Calculated properties

crystal	space group	case	theory	result	observed
La3TaS7	#63	under biaxial strain of +3% in the (001) plane	HSE	calculated minimum direct energy gap 1.943 eV; elastic strain energy 16.95 meV/atom; average in-plane stress (tensile positive) 3.673 GPa	-
B1 aluminum nitride	-	-	DFT-LDA	calculated minimum direct energy gap 6.206 eV	AlN (F-43m): smallest direct gap 5.93 eV (film, spectroscopic ellipsometry)
Cd2Al2SiGeO8F2	C2	-	DSH	calculated minimum direct energy gap 6.255 eV	-
Ag2SbAlTe4	#5	-	HSE	calculated minimum direct energy gap 1.426 eV; reciprocal of the direction-averaged inverse hole effective mass 0.464 mₑ	-
C4H8Cl2N8Zn	#14	6 GPa	HSE06+D3(BJ)	calculated minimum direct energy gap 5.690 eV; reciprocal of the direction-averaged inverse hole effective mass 5.778 mₑ	-
BaCaTi2O6	#8	-	LDA+U	calculated minimum direct energy gap 2.688 eV	-
Pt3SeS5	R3	-	M06-SX	calculated minimum direct energy gap 1.730 eV	-
SnWO5	C2	+2% uniaxial strain along [010]	HSE	calculated minimum direct energy gap 3.983 eV	-
C16H11ClO	#1	-	HSE06+D3	calculated minimum direct energy gap 3.177 eV; reciprocal of the direction-averaged inverse hole effective mass 2.984 mₑ	-
Ga3AlSe3S	P3m1	-1.5% biaxial strain in the (0001) plane	DFT-LDA	calculated minimum direct energy gap 1.485 eV	-
Pb4Sn3S2Te5	#8	-	HSE	calculated minimum direct energy gap 0.428 eV	-
Mg6Zn3HgS2Te8	#8	(100) plane strained biaxially by +2%, remaining dimensions unchanged	DD-r2SCANH+SOC	calculated minimum direct energy gap 1.752 eV	-
Zn2GaBiO6	#146	-	TPSSh	calculated minimum direct energy gap 1.216 eV	-
HfGeSi2O8	#6	-	evGW0@PBEsol	calculated minimum direct energy gap 4.416 eV	-
In4Al3NP6	R3m	-	HSE	calculated minimum direct energy gap 0.305 eV	-
Lu2CCl2	#166	[1-100] axis strained uniaxially by +2%	HSE06+D3(BJ)	calculated minimum direct energy gap 1.839 eV	-